Simulation summary

crystal	space group	functional	energy of formation [eV/atom]	experiment
Fe3Co10Pd	P3m1, #156	PET-OMat-S (machine-learned potential)	0.06	-
TbMn4Ni	P-62m	DFT-PBE	0.21	-
SrTiO3 (STO)	R3m, #160	SevenNet-l3i5 (machine-learned potential)	-3.15	SrTiO3 (perovskite, Pm-3m): formation enthalpy = -1653 kJ/mol (galvanic cell measurements)
AlGaSbAs	Cm	PET-OMat-S (machine-learned potential)	-0.24	-